Simulation summary

| Crystal | Space group | experiment | Functional | Calculated bandgap energy [eV] |
|---|---|---|---|---|
| Ca3Y5As4 | R-3m | - | r2SCAN meta-GGA | 0.00 |
| CaNb2O6 | P-3 | - | r2SCAN meta-GGA | 4.31 |
| vacancy-ordered double perovskite Cs2ZrCl6 | - | Cs2ZrCl6 (Fm-3m): optical gap = 4.77 eV (nanostructure, UV-visible absorption onset) | HSE06 hybrid DFT | 5.00 |
| Sr2AsBr | R-3m | - | G0W0 with spin-orbit coupling | 2.52 |
| ThIrSb | P63mc | - | HSE06 hybrid DFT | 0.00 |
| cinnabar (HgS) | P3221 | band gap = 2.0 eV (α (cinnabar, hexagonal)) | HSE06 hybrid DFT | 2.52 |
| NaSbSe2 | Fd-3m | NaSbSe2 (Fm-3m): band gap = 1.3 eV (298 K, approximate) | HSE06 hybrid DFT | 1.50 |
| Re2P | Pnma | - | r2SCAN meta-GGA | 0.00 |
| ScOCl | Pmmn | - | HSE06 hybrid DFT | 6.00 |
| Na2Pd4CdIn | P4/mmm | - | r2SCAN meta-GGA | 0.00 |
| RbInH4 | I4_1/a | - | G0W0 with spin-orbit coupling | 6.63 |
| PdV2O6 | P-1 | - | r2SCAN meta-GGA | 0.87 |
| ScNiGa2 | Cmcm | - | r2SCAN meta-GGA | 0.00 |
| TlLaSnTe3 | Imm2 | - | HSE06 hybrid DFT | 1.13 |
| BaMg2Se3 | Immm | - | HSE06 hybrid DFT | 2.43 |
| Zn2(Se2O4)(SeO3) | Cm | - | HSE06 hybrid DFT | 3.69 |
| Cd2B2O5 | P-1 | - | DD-r2SCANH with spin-orbit coupling | 5.98 |
| NaCl | F-43m | NaCl (cubic, Fm-3m): band gap = 8.8 eV | HSE06 hybrid DFT | 6.29 |
| Ba3TiS5 | Pnma | - | HSE06 hybrid DFT | 2.73 |
| Ba3Ag2Te4 | Cm | - | DD-RSH-CAM with spin-orbit coupling | 1.67 |
| ZnGaSe2 | P3m1 | - | DD-RSH-CAM with spin-orbit coupling | 1.91 |
| ternary skutterudite Rh2Ge3Se3 | R-3 | - | HSE06 hybrid DFT | 0.97 |
| ScBr2F | Immm | - | HSE06 hybrid DFT | 3.93 |
| CaNbOF5 | I4mm | - | HSE06 hybrid DFT | 6.28 |